Calculations on the (10-14) surface of ScCr(BO3)2 (space group R-3) with r2SCAN+U yield an IP of 6.56 eV.
With r2SCAN, we obtain for PdGe4 (space group Ccce) (no spin) an E$_f$ of 0.07 eV/atom.
Calculations on Al$_2$GaC (space group R$\bar{3}$m, #166) with r2SCAN yield a mean atomic volume of 13.2 Å³ per atom.
Calculations on ScCoB2 (space group Cmcm) (spin-orbit: if heavy) with anisotropic Eliashberg theory in r2SCAN yield a superconducting transition temperature from anisotropic Eliashberg theory in r2SCAN, including any correction for spin-orbit coupling of 0.1 K.
Calculations on TmHO (space group P2$_1$/c, #14) with r2SCAN yield a r2SCAN phonon thermal conductivity in the a direction at 300 K from Boltzmann transport theory of 14.19 W/(m K), a lattice contribution to the thermal conductivity along b at 300 K (Boltzmann transport, r2SCAN meta-GGA) of 25.15 W/(m K), a c-axis lattice thermal conductivity at 300 K from the Boltzmann transport equation with r2SCAN of 28.55 W/(m K), a phonon MFP at 50% of cumulative κ$_L$ at 300 K from the Boltzmann transport equation with r2SCAN of 98.3 nm, a Tr(κ$_L$)/3 of the isotopically pure material at 300 K (BTE, r2SCAN functional) of 22.91 W/(m K) and a four-phonon contribution to the total scattering rate of heat-carrying phonons at 300 K (BTE, r2SCAN) of 3.1 %.
With r2SCAN, we obtain for MgYLiF$_6$ (space group P312, #149) a K$_0$ of 81 GPa.
With r2SCAN, we obtain for CoFeSi$_2$ (010) (space group P2$_1$, #4) a surface formation energy of 2.18 J m⁻².
With r2SCAN, we obtain for GaZnIr (010) (space group Fdd2, #43) a surface formation energy of 1.60 J m⁻².
Calculations on MnReB$_4$ (101) (space group Pmmn, #59) with r2SCAN yield an E$_{vac}$ − E$_F$ of 4.63 eV.
With r2SCAN, we obtain for Sn$_6$V$_6$Ho (10$\bar{1}$0) (space group P6/mmm, #191) a surface formation energy of 1.61 J m⁻².
With HSE06, we obtain for ZnCdMgAs$_2$ (space group I4$_1$/acd, #142) a calculated band gap E$_g$ of 1.18 eV.
Calculations on BaS2 (space group P63/mmc) with HSE06+D3 yield an E$_f$ of -1.51 eV/atom.
With r2SCAN+U, we obtain for TiMn$_2$O$_6$ (space group P4$_2$/mnm, #136) (temperature: 300) a four-phonon scattering fraction for heat-carrying modes at 300 K from the Boltzmann transport equation with r2SCAN+U of 3.9 % and a thermal-conductivity-weighted median phonon mean free path Λ$_{50}$ at 300 K (Boltzmann transport, r2SCAN with Hubbard U) of 61.8 nm.
With PBEsol, with HSE06's band energies, we obtain for Th3P4 (space group I-43d) (carriers: holes) a hole mobility along the highest-mobility axis (full matrix elements) of 120 cm²/(V s), a product of the hole mobility and the 3/2 power of the relative DOS effective mass of 290 cm²/(V s), a τ$_m$ (holes) of 38 fs, a magnitude of the thermoelectric power α for hole doping of 10¹⁸ cm⁻³ within that model of 500 μV/K, an acoustic scattering fraction of the p-type resistivity ρ$_{ac}$/ρ (nearest 5%) of 5 % and a hole density-of-states effective mass (HSE06 bands) of 1.82 m0.
Calculations on InAlP2 (space group I-42d) (temperature: 300, bands: hse06, carriers: electrons, doping: 19) with perturbation theory (r2SCAN) yield an optical dielectric constant (AMSET input) of 8.3.
Calculations on In$_4$Na$_{16}$GeTe$_{12}$ (space group I23, #197) with HSE06 yield a mean atomic volume of 30.5 Å³ per atom.
Calculations on Al$_3$CuRh (space group P3m1, #156) (spin-orbit: if heavy) with r2SCAN yield a 300 K resistivity of 8-nm-wide square nanowires from r2SCAN, corrected for spin-orbit interaction where applicable of 23.0 μΩ-cm.
With r2SCANh, we obtain for LaNF$_2$ (space group Immm, #71) (remark: without LO-TO splitting) a highest optical phonon frequency at Γ of 1554 cm^-1.
With HSE06, we obtain for MgBi$_2$O$_6$ (space group Pbcn, #60) a calculated band gap E$_g$ of 1.21 eV. When MgBi2O6 (P42/mnm) is measured, the optical gap is 1.8 eV (at an unstated temperature, on a degenerate n-type polycrystal).
With r2SCAN, we obtain for Ga$_2$Ca$_5$Sb$_6$ (010) (space group Pbam, #55) a surface formation energy of 0.63 J m⁻².
With B3LYP, we obtain for LiAlC$_2$N$_4$ (space group I$\bar{4}$2d, #122) a mean atomic volume of 13.0 Å³ per atom.
With r2SCAN, we obtain for Zr$_9$Mg$_3$C$_2$N$_{10}$ (space group P31m, #157) a second-largest principal plasma energy ħω_p as a fraction of the largest of 1, a solar absorptance α$_s$ (flat surface) of 62 %, a luminous transmittance in daylight (200 nm film) of 1 %, a localised surface plasmon Q factor (−ε$_1$/ε$_2$) for 555 nm light of 0.00, a spectral reflectance at 555 nm of 25 % and a reflectance difference between polarizations at 555 nm of 5 points.
With r2SCAN, we obtain for IrLaO$_3$ (space group Pnma, #62) an E$_f$ of -2.23 eV/atom.
With Boltzmann equation in r2SCAN, with Be's mass set to 65.4, we obtain for PtBe$_5$Te$_6$ (space group P4$_2$/mmc, #131) (temperature: 300, mass of: Be, mass: 65.4) an average lattice thermal conductivity at 300 K (BTE, r2SCAN) with the atomic mass of one element changed of 16.73 W/(m K), a phonon thermal conductivity κ$_{ph}$ in the highest-κ direction at 300 K, from the Boltzmann equation with r2SCAN and a modified mass for one element of 21.60 W/(m K), a lowest directional κ$_L$ at 300 K (r2SCAN, phonon BTE, mass of one element altered) of 6.99 W/(m K), a lattice thermal conductivity anisotropy κ$_{max}$/κ$_{min}$ at 300 K with one element's mass changed (BTE, r2SCAN) of 3.09, an isotopically pure average lattice thermal conductivity at 300 K (r2SCAN, BTE, one element's mass changed) of 17.43 W/(m K) and a r²SCAN BTE mode-averaged phonon linewidth normalized by frequency at 300 K with mass substitution on one element of 0.38 %.